DFT results

| formula | symmetry | theory | result | expt. |
|---|---|---|---|---|
| HgMgGeS4 | I-4 | HSE06 | computed minimum direct energy gap 2.67 eV | - |
| CsBeBN2 | P1 | HSE06 | computed minimum direct energy gap 2.75 eV | - |
| SnAlBa3F5 | R-3m | LDA | computed minimum direct energy gap 1.06 eV | - |
| Ga2Ca2Se2S3 | P-3m1 | HSE06 | computed minimum direct energy gap 1.85 eV | - |
| LiBe2AlO4 | R-3m | HSE06 | computed minimum direct energy gap 9.02 eV | - |
| GeIBr | R-3m | HSE06+D3 | computed minimum direct energy gap 2.81 eV; mass per unit volume 4.94 g cm⁻³; signed distance to the hull of all other phases (positive above) 12 meV per atom | - |
| CdCs2P2O7 | Pnma | HSE06 | computed minimum direct energy gap 5.24 eV; mass per unit volume 3.96 g cm⁻³ | - |
| Na3ScBr6 | C2 | HSE06 | computed minimum direct energy gap 4.72 eV | - |
| Rb2PdI4 | P4/mmm | HSE06 | computed minimum direct energy gap 2.09 eV | - |
| TlCsF2 | P2_1/m | HSE06 | computed minimum direct energy gap 4.97 eV | - |
| Cu3Rb3As2 | R-3m | HSE06 | computed minimum direct energy gap 2.09 eV | - |
| GdOCl | R-3m | r2SCAN+rVV10 | computed minimum direct energy gap 4.48 eV | - |
| GaY2NaSe4 | C2/m | HSE06 | computed minimum direct energy gap 2.02 eV | - |
| trigonal NbLiO3 | - | HSE06 | computed minimum direct energy gap 5.11 eV | smallest direct gap 3.8 eV (single crystal, optical absorption) |
| CdUO4 | Cmmm | r2SCAN | computed minimum direct energy gap 2.27 eV | - |
| ScAuSe2 | P6_3/mmc | HSE06 | computed minimum direct energy gap 1.54 eV | - |
| CsOH | Pnma | HSE06 | computed minimum direct energy gap 5.43 eV | - |
| CsPaO3 | C2/m | HSE06 | computed minimum direct energy gap 4.99 eV | - |
| K2TiTeO6 | R3 | HSE06 | computed minimum direct energy gap 4.17 eV | - |
| SnTe3O8 | Ia-3 | HSE06 | computed minimum direct energy gap 4.65 eV | - |
| Tl2PtI6 | P21/c | HSE06 | computed minimum direct energy gap 1.42 eV | - |
| InPdCl7 | C2/m | HSE06 | computed minimum direct energy gap 1.45 eV | - |
| BiNaF6 | R-3 | HSE06 | computed minimum direct energy gap 5.34 eV | - |
| ZrRb2Br6 | Fm-3m | HSE06 | computed minimum direct energy gap 3.77 eV | - |
| Sr2Ta2O7 | Imma | r2SCAN | computed minimum direct energy gap 3.89 eV | Sr2Ta2O7 (Cmcm): band gap 4.6 eV |
| LuSI | R-3m | HSE06 | computed minimum direct energy gap 3.96 eV | - |
| Cu4ZrS4 | P-43m | HSE06 | computed minimum direct energy gap 2.97 eV | - |
| Tl2U2O7 | Imma | HSE06 | computed minimum direct energy gap 3.53 eV | - |
| Ga3Zn2TlS8 | P-4 | HSE06 | computed minimum direct energy gap 2.64 eV | - |
| Li2PtF6 | P312 | r2SCAN | computed minimum direct energy gap 3.11 eV | - |
| Al3GaP2Se2 | R3m | HSE06 | computed minimum direct energy gap 2.08 eV | - |
| Y2Te2S | Immm | HSE06 | computed minimum direct energy gap 0.99 eV | - |